DFT results

BaWO4 (barium tungsten oxide) (space group I41/amd) by PET-OMat-S (machine-learned potential) -> volume 20 Å³ per atom
CsRbZrF6 (space group P-3m1) by r²SCAN -> volume 18 Å³ per atom
ordered Cd0.5Zn0.5S (space group P3m1) by PBEsol -> volume 22 Å³ per atom
CdHgZnTe3 (space group Imm2) by SevenNet-l3i5 (machine-learned potential) -> volume 34 Å³ per atom
ordered In0.75Al0.25P (space group I-42m) by PBEsol -> volume 24 Å³ per atom
B4P2AsBi (space group Pmm2) by r²SCAN -> volume 14 Å³ per atom
Ni2GaAs (space group Pmc21) by PBE -> volume 14 Å³ per atom
Na3AsS2Se2 (space group P21) by PET-OMAD-S (machine-learned potential) -> volume 23 Å³ per atom
Mo2AlN3 (space group R32) by PBE -> volume 10 Å³ per atom
Ba2TiNbO6 (space group P4/mmm) by PBEsol -> volume 13 Å³ per atom
Au (space group Fm-3m) by r²SCAN+D3(BJ) -> volume 17 Å³ per atom [expt.: volume 16.96 Å³/atom (diffraction)]
CSi3 (space group C2/m) by LDA -> volume 15 Å³ per atom
fcc copper by PET-OMat-S (machine-learned potential) -> volume 12 Å³ per atom [expt.: volume 11.81 Å³/atom (diffraction)]
Sn3Ge5 (space group P-43m) by PBE -> volume 28 Å³ per atom
BaPd2Bi2 (space group P4/mmm) by PBEsol -> volume 27 Å³ per atom
NbSnS4 (space group P2/m) by PBE+D3(BJ) -> volume 21 Å³ per atom